Simulation summary

crystal  symmetry  case  experiment  theory  remark  result
(010)-oriented orthorhombic Ga₅P₂AsSb₂ surface  No. 44  8.1 Å thick  -  GGA-PBEsol  -  electron affinity 4.1 eV
ZnCdSn6Te8  I4/mmm  -  -  PET-MAD-S 1.6 (machine-learned potential)  -  bulk modulus 40 GPa
triclinic AlGa₄N₃As₂  No. 1  -  -  HSE  -  formation energy -0.4 eV per atom
triclinic Mo₂O₂I₇Cl  No. 1  -  -  mTASK  -  density of states within about 0.4 eV of the Fermi level 0.355 states/eV per atom
Pt3Ag2  -  (0001) film, about 12 Å thick, with Cu for the outermost Pt  -  GGA-PBEsol  -  mean distance to the nearest neighbour 2.669 Å; height between the outermost atoms 8.976 Å; distance from a replaced site to the nearest atom of the rest of the film 2.648 Å
tetragonal Nb-Au-Al compound NbAuAl  No. 107  neutral Al vacancy defect, 27-atom supercell, referenced to the pure elements  -  r²SCAN  -  formation energy 1.7 eV
tetragonal niobium telluride Nb₅Te₄  No. 87  Mg at the Nb position (7-fold site), 1-in-15 replacement  -  HSE  -  substitution energy -0.2 eV
(010)-oriented monoclinic calcium magnesium sulfide Ca₅MgS₆ surface  No. 12  11.8 Å thick  -  HSE  -  surface energy 0.9 J/m²
(110)-oriented tetragonal Sr-Mg-La-In compound SrMgLaIn surface  No. 99  13.9 Å thick  -  HSE  -  calculated band gap 0.0 eV
tetragonal indium(III) antimonide  No. 129  -  InSb (F-43m): volume 33.98 Å³/atom (diffraction)  MACE-MPA-0 (machine-learned potential)  -  volume 31 Å³ per atom
rhombohedral Ba-Rh-Ni compound Ba₂RhNi  No. 160  neutral Ni antisite on the Rh site, 28-atom supercell, referenced to the pure elements  -  r²SCAN  -  formation energy 0.7 eV
monoclinic Mg₂Cd₂Se₃Te  No. 5  S at the Se position (site 2 of 2), 1-in-12 replacement  -  PBEsol+D3(BJ)  doubtful: it includes the strain energy of another functional's geometry  substitution energy -0.5 eV